Calculated properties

CaCu2AlS4 (space group I-42m) / r²SCAN / lattice constant a: 6.311 angstrom / unit cell dimension c: 7.544 angstrom
MnBiNbO5 (space group P1), substitutional tin on the bismuth site (SnBi), 1 in 4 / HSE06 / lattice constant a: 5.403 angstrom / b: 7.200 angstrom / unit cell dimension c: 7.318 angstrom / average distance from the dopant site to its 5 nearest neighbors: 2.388 angstrom / ΔV_atom/V_atom: -0.216 %
Hf2SnS4Se2 (space group P3m1), substitutional phosphorus on the sulfur site (PS) (site 4 of 4), 1 in 16 / r2SCAN+D3(BJ) / lattice constant a: 3.690 angstrom / unit cell dimension c: 17.89 angstrom / average distance from the dopant site to its 3 nearest neighbors: 2.553 angstrom / ΔV_atom/V_atom: -0.742 %
Zr5Sn3 (space group P6_3/mcm) / r²SCAN / lattice constant a: 8.515 angstrom / unit cell dimension c: 5.806 angstrom; vs experiment: a = 8.461, c = 5.777 Å (hexagonal Mn5Si3-type, powder XRD Rietveld refinement)
Ba4Ca5 (space group I4/mmm) / r²SCAN / lattice constant a: 12.40 angstrom / unit cell dimension c: 6.208 angstrom
Cd3SnS4 (space group P4/mmm), substitutional phosphorus on the sulfur site (PS) (next to 5 Cd and 1 Sn), 1 in 16 / r²SCAN / lattice constant a: 3.916 angstrom / unit cell dimension c: 11.04 angstrom / average distance from the dopant site to its 6 nearest neighbors: 2.698 angstrom / ΔV_atom/V_atom: -0.495 %
TaCr2 (space group Fd-3m), substitutional molybdenum on the tantalum site (MoTa), 25% Mo / r²SCAN / lattice constant a: 6.863 angstrom / average distance from the dopant site to its 16 nearest neighbors: 2.873 angstrom / ΔV_atom/V_atom: -1.328 %
Cs5Nb2S4Br9 (space group Immm) / HSE06 / lattice constant a: 7.708 angstrom / b: 11.12 angstrom / unit cell dimension c: 16.96 angstrom
Sr3HfFe2O9 (space group P-3m1), Ru substituting for Fe, 1 in 6 / r²SCAN / lattice constant a: 5.580 angstrom / unit cell dimension c: 6.851 angstrom / average distance from the dopant site to its 6 nearest neighbors: 1.937 angstrom / ΔV_atom/V_atom: 1.880 %
ordered ZnSn0.5Si0.5N2 (space group Pmn2_1), substitutional gallium on the silicon site (GaSi), 1 in 4 / r²SCAN / lattice constant a: 6.366 angstrom / b: 5.661 angstrom / unit cell dimension c: 5.293 angstrom / average distance from the dopant site to its 4 nearest neighbors: 1.924 angstrom / ΔV_atom/V_atom: 1.668 %
AuGa5Te8 (space group P-42m) / r²SCAN / lattice constant a: 5.957 angstrom / unit cell dimension c: 12.29 angstrom
BaAg2SiSe2Te2 (space group C2), substitutional chlorine on the selenium site (ClSe), 1 in 8 / r²SCAN / lattice constant a: 10.11 angstrom / b: 8.502 angstrom / unit cell dimension c: 7.375 angstrom / mean distance between the dopant and the closest atom: 2.212 angstrom / ΔV_atom/V_atom: -0.208 %
HgZn4S4Se (space group R3m), Cd substituting for Hg, 1 in 4 / r²SCAN / lattice constant a: 3.907 angstrom / unit cell dimension c: 48.43 angstrom / average distance from the dopant site to its 4 nearest neighbors: 2.526 angstrom / ΔV_atom/V_atom: -0.116 %
Sc3Te4 (space group P-1), Se substituting for Te (4-fold site), 1 in 20 / r²SCAN / lattice constant a: 4.126 angstrom / b: 7.215 angstrom / unit cell dimension c: 7.930 angstrom / average distance from the dopant site to its 4 nearest neighbors: 2.725 angstrom / ΔV_atom/V_atom: -0.834 %
Ni6AuAg3In2 (space group P3m1) / r²SCAN / lattice constant a: 4.935 angstrom / unit cell dimension c: 8.962 angstrom
ZnSiO3 ilmenite, substitutional indium on the silicon site (InSi), 1 in 8 / r²SCAN / lattice constant a: 4.832 angstrom / unit cell dimension c: 13.80 angstrom / average distance from the dopant site to its 6 nearest neighbors: 2.101 angstrom / ΔV_atom/V_atom: 3.759 %